Computed values

We ran HSE06 on Sr2VWO6 (C2/m) and found that its computed E_gap is 1.0 eV.
When copper silver sulfide (Pnma, no. 62) is calculated with GW (G0W0 from r²SCAN), the computed E_gap is 1.1 eV. Measurements on AgCuS (room-temperature orthorhombic (beta), Cmc21) find a band gap of 1.25 eV (powder, 300 K, diffuse reflectance).
We ran GW (G0W0 from r²SCAN) on La3 O6 Y1 (R-3, no. 148) and found that its computed E_gap is 5.8 eV.
We ran GW (G0W0 from r²SCAN) on Cu2 Hg1 O4 (I4₁/a, no. 88) and found that its computed E_gap is 1.0 eV.